KLaSe2 (R-3m): theory against experiment

Lattice constant c
- calculated, PBEsol: 22.59 Å
- measured: 22.784 Å (powder X-ray diffraction)

Lattice constant a
- calculated, PBEsol: 4.386 Å
- measured: 4.405 Å (powder X-ray diffraction)